First-principles data

GaAl6As7 in Cm, neutral V_As (site 6 of 7), periodic cell with 42 atoms by DFT (PBE) (remark: doubtful) → calculated max. energy gap near EF 0.406 eV
GaAlS3 in R3c, neutral V_Ga, vs. pure elements, 40 atoms/cell by r2SCAN+D3(BJ)-ATM (remark: doubtful: it includes the strain energy of another functional's geometry) → formation energy 5.23 eV
wurtzite MgTe, As_Te, 1 out of 18 by r2SCAN meta-GGA → net spin magnetization integrated over the cell 0.997 μB, largest local spin magnetic moment μ_spin 0.233 μB
Ga2CS in Cm, neutral S_C, biaxially strained by +3.6% in the (10-10) plane (ordered-cell indices), supercell of 32 atoms, chemical potentials of the pure elements by PET-OMat-S+D3(BJ) (machine-learned potential) → formation energy -1.79 eV
RbC8(10-10) in P6/mmm, film 4.3 angstroms in thickness by DFT (PBE) → near-Fermi-level density of states (DOS, window half-width ≈ 0.2 eV) 0.202 states/eV per atom
KNaNiF6 in F-43m by MS2 → formation enthalpy -2.24 eV atom⁻¹
Cd(001) in I4/mmm, film 4.3 angstroms in thickness by DFT (PBEsol) → calculated band gap Eg 0.00 eV; vs experiment: bulk Cd (P63/mmc): band gap = 0 eV (a metal, no gap)
ordered Mg0.25Cd0.75O in P-43m by RPBE → largest normal-mode wavenumber at the simulation cell's Brillouin-zone center 479.1 cm^-1, formation energy referenced to the F-43m phases of CdO and MgO -12.24 meV atom⁻¹
ordered Al0.5In0.5GaO3 in R3 by DFT (PBEsol) → CBM effective mass 0.25 m_0
Nb(110) in Im-3m, film 9.3 angstroms in thickness by MACE-MPA-0 (machine-learned potential) → specific surface energy 2.04 J/m^2; vs experiment: Nb (Im-3m): mean surface energy = 2.1 J/m² (high temperature, near melting point)
LaLuO3 in P3m1, (11-20) surface, 3.8 Å film by PBE+D3 → specific surface energy 1.14 J/m^2
CaSb2(100) in Cmcm, film 11.4 angstroms in thickness by DFT-LDA (remark: doubtful: it includes the strain energy of another functional's geometry) → specific surface energy 0.85 J/m^2
Ga2AlN3(11-20) in P3m1, film 7.9 angstroms in thickness by DFT (PBEsol) → electron affinity (EA) 3.94 eV
ordered NbWS2.5Se1.5 in P3m1, neutral V_Se (site 1 of 3), periodic cell with 36 atoms by DFT-LDA (remark: doubtful) → near-Fermi-level density of states (DOS, window half-width ≈ 0.4 eV) 0.338 states/eV per atom
AlB3P4 in P-43m, neutral P_i, vs. pure elements, 32 atoms/cell by PBE+D3(BJ) (remark: doubtful: it includes the strain energy of another functional's geometry) → formation energy 3.68 eV
ZrO2, (001) thin film, approximately 14 Å thick, with Se on the outermost O sites by DFT-LDA → VBM depth below vacuum 6.44 eV
ordered W0.25Mo0.75Te2 in Pm, Sb_Te (site 1 of 8), 1 out of 16 by r2SCAN+D3(BJ) → substitution energy 0.86 eV
KLaTi2O6 in Amm2 by MACE-MPA-0 (machine-learned potential) → mean atomic volume 12.3 Å^3/atom
3R-AgAlO2(11-20), film 8.6 angstroms in thickness by DFT (PBEsol) → electron affinity (EA) 3.72 eV
HfTiO4 in I-4m2, neutral Hf vacancy, 30-atom cell by r2SCAN meta-GGA → net spin magnetization integrated over the cell 4 μB, largest local spin magnetic moment μ_spin 1.149 μB
Hf3SeS5, free-standing 2D crystal by DFT (PBE) → electron affinity (EA) 5.07 eV
WSiC2 in R3m, (11-20) surface, 6.2 Å film by r2SCAN meta-GGA → electron affinity (EA) 4.61 eV
β-BiI in C2/m by r2SCAN+D3(BJ) → lattice parameter a 14.84 Å, cell length b 4.373 Å, lattice parameter c 10.62 Å, interaxial angle β in the conventional cell 108.4 degrees; vs experiment: a = 14.386, b = 4.43, c = 10.493 Å (on the paper's own axes)
KMgBi(100) in P4/nmm, film 12.2 angstroms in thickness by HSE06@PBE → VBM depth below vacuum 3.83 eV